DFT results

Within PET-OMAD-S (machine-learned potential), orthorhombic Cu₄CdHgSn₂Te₈ in Amm2 (P = 4 GPa) is found to have a V/N of 27.6 Å3/atom.
Within LDA, monoclinic ZrSi₃C₂Ge₂ in Cm (P = 1.5 GPa) is found to have a V/N of 14.4 Å3/atom.
orthorhombic Zr₃Rh₂PdAlIn₂ in Amm2 was studied in PBEsol, where its V/N equals 18.1 Å3/atom.
Within HSE06, monoclinic WSe₃O₁₂ in C2 (uniaxially strained by +2% along [001]) is found to have a V/N of 9.6 Å3/atom.
triclinic Pt₂NiPdTe₈ in P-1 was studied in r2SCAN+rVV10, where its V/N equals 24.3 Å3/atom.
orthorhombic LaSn in Cmcm was studied in r2SCAN, where its V/N equals 32.3 Å3/atom.
tetragonal GeCO₄ in I-4 was studied in MACE-MPA-0 (machine-learned potential), where its V/N equals 11.8 Å3/atom.
As measured, CaIrO3 (Cmcm) at ambient pressure has a volume of 11.34 Å³/atom (diffraction). hexagonal CaIrO₃ in P6₃22 (P = 2 GPa) was studied in mBEEF, where its V/N equals 13.5 Å3/atom.
rhombohedral CoNi₃Si₄ in R3 (biaxially strained by +3% in the (11-20) plane) was studied in MACE-MPA-0 (machine-learned potential), where its V/N equals 11.4 Å3/atom.
Experimentally, YTiGe (P4/nmm) has a volume of 20.85 Å³/atom (diffraction). tetragonal YTiGe in P4/nmm was studied in MACE-MPA-0 (machine-learned potential), where its V/N equals 20.9 Å3/atom.
Experimentally, S (C2/c) at ambient pressure has a volume of 24.55 Å³/atom (163 K, diffraction). Within rev-vdW-DF2, monoclinic S in C2/c (P = 6 GPa) is found to have a V/N of 19.3 Å3/atom.
orthorhombic Ti₅Pb in Cmmm (biaxially strained by +1% in the (001) plane) was studied in r2SCAN, where its V/N equals 18.4 Å3/atom.